| formula | symmetry | case | functional | remark | result | measured |
|---|---|---|---|---|---|---|
| Tl$_2$PdSi$_2$ | P$\bar{3}$m1 | - | r2SCAN | - | electronic DOS in a window of about ±0.2 eV centered on the Fermi energy 0.317 states/eV per atom | - |
| YAlO3 | Imma | - | PBE | - | ΔH$_f$ -3.28 eV atom⁻¹ | YAlO3 (perovskite, Pnma): formation enthalpy -1813.4 kJ/mol (298 K) |
| Pb2ZrTiO6 | R3m | +1% biaxial strain in the (0001) plane | PBEsol | - | calculated band gap 2.64 eV | - |
| InZnAg$_6$ | P4/mmm | - | PBE | - | electronic DOS in a window of about ±0.2 eV centered on the Fermi energy 0.298 states/eV per atom | - |
| L12 ScGa3 | Pm-3m | - | LDA | - | average volume per atom 16.1 A^3/atom | volume 17.17 Å³/atom (diffraction) |
| ZnNi2O4 | Fd-3m | - | PBEsol | doubtful | ⟨d⟩ from the Zn site to its 4 NNs 1.955 Å | - |
| zinc-blende gallium(III) nitride | - | -1.2% biaxial strain in the (110) plane | PBE | - | total energy per atom referenced to zero strain 4.047 meV/atom; avg. in-plane stress (+ = tension) -4.596 GPa | - |
| Y3InN4 | R-3m | - | LDA | doubtful: it includes the strain energy of another functional's geometry | ΔH$_f$ -1.82 eV atom⁻¹ | - |
| 4H-germanium carbide | - | +1% biaxial strain in the (0001) plane | r2SCAN | - | electron effective mass 0.32 m₀ | - |
| Al$_3$YTi$_2$O$_9$ | Cmmm | - | SevenNet-l3i5 (machine-learned potential) | - | average volume per atom 9.9 A^3/atom | - |
| ordered Ta$_{0.5}$Nb$_{0.5}$As | Imm2 | - | PBEsol | - | ΔH$_f$ -0.67 eV atom⁻¹ | - |
| Zn3PAs | Cmme | at 16 GPa | r2SCAN | - | average volume per atom 16.4 A^3/atom | - |
| spinel lithium zinc niobate | - | +0.8% uniaxial strain along [001] | PET-OMAD-S (machine-learned potential) | - | total energy per atom referenced to zero strain 0.181 meV/atom; uniaxial stress (tension positive) 0.688 GPa | - |
| Co$_7$Si$_4$ | P$\bar{6}$m2 | spins alternating (11-20) planes | PBE | doubtful: the average over energy may be far from the value at the Fermi level itself, and can even change the other way | electronic DOS in a window of about ±0.4 eV centered on the Fermi energy 1.027 states/eV per atom | - |
| ZrSiC$_2$ | P6$_3$mc | - | r2SCAN | - | electron effective mass 0.25 m₀ | - |
| ReMo$_2$TiS$_8$ | Imm2 | - | vdW-DF-C09 | - | calculated band gap 0.00 eV | - |
| PbBr2 | Pnma | -2% uniaxial strain along [100] | optB88-vdW | - | calculated direct band gap 2.538 eV | - |
| In4Al4As3Sb5 | Pmm2 | - | PBEsol | - | crystal density 4.965 g cm⁻³; mean nearest-neighbour (NN) spacing 2.625 Å; lattice parameter a 4.359 Å; b-axis length 4.371 Å; cell parameter along the c axis 24.59 Å; ⟨d⟩ from the Al site to its 4 NNs 2.609 Å | - |
| WSe3 | P4/nmm | - | GFN1-xTB (tight binding) | doubtful: it relaxed to a cell whose proportions differ from the given one's by over 8% | electronic DOS in a window of about ±0.2 eV centered on the Fermi energy 0.199 states/eV per atom | - |
| boron nitride | P$\bar{6}$m2 | +2.25% shear strain between [1-100] and [0001] | vdW-DF-cx | doubtful: differences from other cells or methods may come from unequal k-meshes, smearings or other settings | softest optical mode frequency at q = 0 (negative if unstable) 58.23 cm-1 | - |
| ordered Sn$_{0.5}$Ge$_{0.5}$O$_2$ | Pmn2$_1$ | - | MS2 | - | hole conductivity effective mass (directional harmonic mean) 1.494 m₀ | - |
| Li2BiNbO6 | P4/m | at 4 GPa | r²SCAN+SOC | - | average volume per atom 11.7 A^3/atom | - |
| Bi$_5$Hf$_3$La | P$\bar{6}$2m | at 4.5 GPa | PET-OMat-S (machine-learned potential) | - | average volume per atom 36.6 A^3/atom | - |
| ordered ZnS$_{0.5}$Se$_{0.5}$ | P3m1 | +1% biaxial strain in the (11-20) plane | HSE06@PBE | - | calculated band gap 2.36 eV | - |
| vacancy-ordered double perovskite Cs2MoCl6 | Fm-3m | - | PBE | - | elastic stiffness constant C$_{44}$ 4.80 GPa; ν$_{VRH}$ 0.317; longitudinal wave velocity of the polycrystalline aggregate 2.031 km s⁻¹; polycrystalline transverse sound velocity 1.051 km s⁻¹; elastic Debye temperature θ$_D$ 109.0 K | - |
| ZnPbI$_4$ | P3m1 | -1.2% biaxial strain in the (0001) plane | CHGNet 0.3.0+D3(BJ) (machine-learned potential) | - | total energy per atom referenced to zero strain 0.951 meV/atom; avg. in-plane stress (+ = tension) -0.379 GPa | - |
| rock-salt barium monoxide | Fm$\bar{3}$m | - | LDA (VWN) | - | calculated band gap 1.97 eV | band gap 4.0 eV (rocksalt) |
| HfZr3S8 | P-4m2 | at 6 GPa | PET-MAD-S 1.6 (machine-learned potential) | - | average volume per atom 19.8 A^3/atom | - |
| CrZrGe$_2$ | Immm | - | PBE | - | maximum site-projected spin moment 0.250 μ_B | - |
| BiSbTe$_3$ | R3m | - | LDA | - | ΔH$_f$ -0.16 eV atom⁻¹ | - |
| AgW$_3$ | P2/m | +2% biaxial strain in the (010) plane | PBE | - | average volume per atom 16.8 A^3/atom | - |
| CoWSi | Amm2 | +1.6% uniaxial strain along [010], other dimensions held | PBE | - | electronic DOS in a window of about ±0.4 eV centered on the Fermi energy 0.616 states/eV per atom; total energy per atom referenced to zero strain 4.031 meV/atom; uniaxial stress (tension positive) 6.532 GPa | - |